DFT results

HgSO4 (C2/c) by r2SCANh → calculated bandgap energy 3.49 eV [expt.: HgSO4 (Pmn21): band gap = 4.13 eV (298 K, UV-Vis-NIR transmittance)]
monoclinic ordered Ba₀.₅Sr₀.₅SiO₃ (No. 15) by hybrid DFT (HSE06) → calculated bandgap energy 6.46 eV
monoclinic Li₂ZrBr₄Cl₂ (No. 15) by hybrid DFT (HSE06) → calculated bandgap energy 3.97 eV
rhombohedral NaSn₃SbTe₅ (No. 160) by hybrid DFT (HSE06) → calculated bandgap energy 0.29 eV
tetragonal BaPb₂MgF₈ (No. 123) by hybrid DFT (HSE06) → calculated bandgap energy 5.73 eV
rhombohedral Al(SeO₃)Br·6H₂O (No. 146) by hybrid DFT (HSE06) → calculated bandgap energy 6.77 eV
Ba2NCl (R-3m) by GW (G0W0 from r2SCAN) → calculated bandgap energy 2.18 eV
orthorhombic Na₂Ni₃Se₄ (No. 70) by hybrid DFT (HSE06) → calculated bandgap energy 1.16 eV
tetragonal TaSCl₃ (No. 113) by r2SCAN+rVV10 → calculated bandgap energy 2.55 eV
monoclinic CrH(NH₂)₂ (No. 15) by DFT (r2SCAN) → calculated bandgap energy 1.89 eV
rhombohedral AlSiTe₃ (No. 148) by hybrid DFT (HSE06) → calculated bandgap energy 1.81 eV
tetragonal BaCl₂·2H₂O (No. 129) by hybrid DFT (HSE06) → calculated bandgap energy 6.19 eV
tetragonal HfNb₄GeB₂ (No. 140) by DFT (r2SCAN) → calculated bandgap energy 0.00 eV
trigonal Tl₂Ca₂SnS₄ (No. 164) by hybrid DFT (HSE06) → calculated bandgap energy 1.42 eV
cubic ordered Cs₀.₅K₀.₅GeCl₃ (No. 225) by hybrid DFT (HSE06) → calculated bandgap energy 1.17 eV
YHfNbO6 (P-1) by DFT (PBE) → calculated bandgap energy 3.41 eV
HfGeS (I4/mmm) by DFT (r2SCAN) → calculated bandgap energy 0.00 eV
monoclinic thionyl chloride (No. 14) by r2SCAN+D4 → calculated bandgap energy 3.81 eV
antiperovskite Sc₃InN (No. 221) by DFT (r2SCAN) → calculated bandgap energy 0.00 eV
triclinic ZrSeCl (No. 2) by r2SCAN+rVV10 → calculated bandgap energy 0.00 eV
hexagonal KRuO₃ (No. 194) by r2SCANh → calculated bandgap energy 2.23 eV
orthorhombic Bi₂O₂(SeO₃) (No. 36) by an optimally tuned hybrid with spin-orbit coupling → calculated bandgap energy 3.78 eV
tetragonal CsCdP (No. 129) by hybrid DFT (HSE06) → calculated bandgap energy 1.06 eV
monoclinic barium ditelluride (No. 15) by hybrid DFT (HSE06) → calculated bandgap energy 0.99 eV